DFT results

1. orthorhombic PVO4 (Cmmm), biaxially strained by +1.2% in the (001) plane: GGA-PBEsol volume 8.7 Å³/atom; vs experimental value: unstrained PVO4 (Cmcm): volume 10.65 Å³/atom (diffraction)
2. trigonal Ga2AlN3 (P3m1), uniaxial strain ε = +1.5% along [11-20]: CHGNet 0.3.0 (machine-learned potential) volume 11.4 Å³/atom
3. cubic BaPbO3 (Pm-3m): AM05 (remark: doubtful: it includes the strain energy of another functional's geometry) energy relative to the Imma structure 27.28 meV/atom
4. tetragonal HfTaSi2 (P4/mmm): r²SCAN energy of formation -0.31 eV/atom
5. AlF3 (Pm-3m), -2% biaxial strain in the (001) plane: r²SCAN density 3.115 g/cm³, mean distance to the nearest neighbour 1.772 Å, shortest distance from F to its first shell of neighbours 1.760 Å, longest distance from F to its first shell of neighbours 1.806 Å, strain normal to the (001) plane 0.546 %; vs experimental value: unstrained AlF3 (R-3c): density 3.07 g/cm³ (288 to 298 K)
6. orthorhombic TiIr2NbO8 (Cmmm): MACE-MPA-0 (machine-learned potential) shear modulus (Hill average) 73.30 GPa, Young's modulus (Hill average) 198.1 GPa, Poisson's ratio (Hill average) 0.352, longitudinal speed of sound in a polycrystal 6.364 km/s, transverse speed of sound in a polycrystal 3.045 km/s, elastic Debye temperature 452.5 K
7. Hf2TaSe6 (P-3m1), +4.5% shear strain between [11-20] and [1-100]: rev-vdW-DF2 mean distance to the nearest neighbour 2.636 Å, shortest distance from Ta to its first shell of neighbours 2.623 Å, longest distance from Ta to its first shell of neighbours 2.652 Å
8. tetragonal SrCu2O2 (I4_1/amd), biaxially strained by +0.8% in the (001) plane: GGA-PBE energy relative to the unstrained cell 0.368 meV/atom, mean in-plane stress, positive in tension 0.642 GPa